Simulation summary

compound & symmetry & case & observed & functional & remark & result \\
\hline
SiGe$_3$N$_4$O$_2$ & P1 & - & - & PBE & - & conduction-band effective mass 0.38 mₑ \\
magnesium silicide & - & (110)-oriented film, ~11 Å thick & - & PBE & - & unit cell dimension a 4.497 angstrom; b-axis length 6.360 angstrom; avg. NN distance r$_{NN}$ 2.718 angstrom; geometric thickness (center to center of the outermost atoms) 9.107 angstrom \\
B1 yttrium mononitride & - & (0 0 1) face, 9.7 Å thick & bulk YN (Fm-3m): smallest direct gap = 1.45 eV (powder, optical absorption edge) & LAK & - & calculated smallest valence-to-conduction band gap at the same k-point 0.863 eV \\
K8SnSi3O12 & Pm & - & - & r²SCAN & doubtful & mean atomic volume 14.9 Å^3/atom \\
Mo4S4SeTe3 & Cm & V substituting for Mo (next to 4 S and 2 Se), 1 in 8 & - & optB88-vdW & doubtful: it includes the strain energy of another functional's geometry & ΔE$_{sub}$ -0.42 eV \\
iridium ditelluride & - & (100)-oriented film, ~10 Å thick & - & r²SCAN & - & work function 4.86 eV \\
diamond cubic Si & Fd-3m & - & volume = 20.02 Å³/atom (298 K, diffraction) & r²SCAN & - & mean atomic volume 20.2 Å^3/atom \\
Ge$_2$ScSbTe$_5$ & Cm & (0 1 0) face, 11.9 Å thick & - & PBEsol & - & VBM depth below vacuum 4.75 eV \\
CrTaO4 & I41md & (110) surface, 9.3 Å film & - & PBE+U & - & largest local spin magnetic moment μ$_{spin}$ 2.938 Bohr magnetons \\
titanium monosilicide & Cmmm & (1 0 0) face, 9.0 Å thick & - & PBE & - & γ$_{surf}$ 1.64 J/m² \\
TaW & C2/m & (1 0 0) face, 11.2 Å thick & - & PBEsol & - & γ$_{surf}$ 3.75 J/m² \\
ScIn2AlO6 & R3 & neutral Al vacancy, 40-atom cell & - & PBEsol & - & average outward displacement of the defect's nearest neighbors 0.211 angstrom; largest host-atom relaxation distance 0.272 angstrom \\
NaBiAsBr & R3m & - & - & vdW-DF & - & conduction-band effective mass 0.28 mₑ \\
Zn6S2SeTe3 & P3m1 & neutral Li interstitial, 36-atom cell & - & PBEsol & - & calculated max. energy gap near E$_F$ 0.254 eV; calculated energy gap between occupied and unoccupied states 0.000 eV \\
CoNi$_3$ & I4/mmm & neutral vacant Ni site ($\mathrm{Va_{Ni}}$) (site 2 of 2), supercell of 32 atoms & - & PBEsol & - & average outward displacement of the defect's nearest neighbors -0.027 angstrom; largest host-atom relaxation distance 0.030 angstrom \\
tantalum digermanide & P6$_2$22 & - & - & PBEsol & - & formation energy per atom -0.33 eV/atom \\
tungsten disilicide & - & (0001)-oriented film, thickness ~9 Å, Ta replacing the outermost W atoms & - & PBE & - & DOS within ~0.2 eV of E$_F$ 0.679 states/eV per atom \\
CdSnO3 & C2/m & (001) surface, 7.2 Å film & bulk CdSnO3 (Pnma): band gap = 3.0 eV (powder) & PBEsol & - & calculated smallest valence-to-conduction band gap at the same k-point 1.195 eV \\
AlTaCSi & R3m & (11-20) surface, 4.5 Å film & - & r²SCAN & - & γ$_{surf}$ 2.02 J/m² \\
VOTe & Cmmm & (100) surface, 6.4 Å film & - & PBE & - & γ$_{surf}$ 0.09 J/m² \\
RuIrSi$_2$ & P4/mmm & (1 1 0) face, 6.3 Å thick & - & r²SCAN & doubtful & DOS within ~0.2 eV of E$_F$ 0.343 states/eV per atom \\
Li$_3$AlGa$_2$S$_3$Se$_3$ & Cm & neutral interstitial Al ($\mathrm{Al_{i}}$), 36-atom simulation cell, with respect to the elemental phases & - & rev-vdW-DF2 & doubtful: it includes the strain energy of another functional's geometry & formation enthalpy 0.45 eV \\
barium cuprate & Cmcm & - & - & PBEsol & - & DOS within ~0.4 eV of E$_F$ 0.181 states/eV per atom \\
rutile chromium dioxide & - & (1 0 0) face, 8.8 Å thick & - & LDA & - & calculated VBM–CBM gap 0.00 eV \\
SnGe$_7$ & R3m & - & - & PBEsol & - & unit cell dimension a 4.097 angstrom; unit-cell parameter c 40.23 angstrom \\
GeSi$_3$O$_8$ & Cmmm & neutral vacant O site ($\mathrm{Va_{O}}$) (site 3 of 3), supercell of 24 atoms & - & PBE & - & average outward displacement of the defect's nearest neighbors -0.025 angstrom; largest host-atom relaxation distance 0.088 angstrom \\
GaAl$_3$O$_6$ & R3 & Zn on the Al site ($\mathrm{Zn_{Al}}$) (site 1 of 3), 1 out of 12 & - & PBEsol & - & ΔE$_{sub}$ 6.11 eV \\
CrVO4-type InPO4 & Cmcm & - & - & LDA & doubtful: it includes the strain energy of another functional's geometry & formation energy per atom -2.31 eV/atom \\
B20 manganese monosilicide & - & Zn on the Si site ($\mathrm{Zn_{Si}}$), doped with 6.25% zinc & - & PBE & - & DOS within ~0.4 eV of E$_F$ 0.722 states/eV per atom; spin polarisation in the vicinity of the Fermi level -20.35 %; net magnetic moment of the simulation cell (spin only) 17.18 Bohr magnetons; largest local spin magnetic moment μ$_{spin}$ 1.475 Bohr magnetons \\
InGaMgO4 & R3m & (11-20) surface, 5.1 Å film & - & PBE & - & avg. NN distance r$_{NN}$ 1.963 angstrom; geometric slab thickness excluding atomic radii 3.600 angstrom; separation of the closest pair of atoms 1.882 angstrom \\
MgCdZn$_2$O$_4$ & Amm2 & (1 1 0) face, 7.7 Å thick & - & HSEsol & - & electron affinity (EA) 4.29 eV \\
PdNiGeSi & Pmn2$_1$ & - & - & PBE & - & mean atomic volume 14.5 Å^3/atom \\